First-principles data

| Crystal | Space group | System | Method | Remark | Result | experiment |
|---|---|---|---|---|---|---|
| rhombohedral antimony | - | - | WC | without LO-TO splitting | maximum zone-center phonon frequency (no LO-TO splitting) 141 cm^-1 | highest zone-centre phonon 150.1 cm⁻¹ (rhombohedral beta-antimony, Raman microscopy) |
| RbYAl8 | C2/m | - | optB88-vdW | - | calculated E_gap 0.0 eV | - |
| Si2CGe | Pm, #6 | +2.4% uniaxial strain along [001], other dimensions held | GFN1-xTB (tight binding) | - | mean density of states in a window of roughly ±0.2 eV centred on EF 0.064 states/eV per atom; E_strained − E_unstrained 5.934 meV/atom; axial stress under uniaxial loading (tensile positive) 4.609 GPa | - |
| In2PSb | R3m, #160 | +2% biaxial strain in the (0001) plane, other dimensions held | PBE | doubtful | E_strained − E_unstrained 7.890 meV/atom | - |
| In2GaAlO6 | R3 | +1.5% uniaxial strain along [0001] | PBE | - | me* 0.21 m₀ | - |
| Al3Fe3S4O4 | R3m, #160 | - | PET-OMat-S (machine-learned potential) | - | compression modulus 109 GPa | - |
| TiZrHf2O8 | P2, #3 | - | PBE | - | calculated lowest direct band-gap energy E_dir 2.977 eV | - |
| Ru2ZrN3 | I4/mmm, #139 | - | LDA | - | mean density of states in a window of roughly ±0.2 eV centred on EF 0.763 states/eV per atom; near-EF spin polarization 7.84 %; largest atomic spin magnetic moment 0.385 μB | - |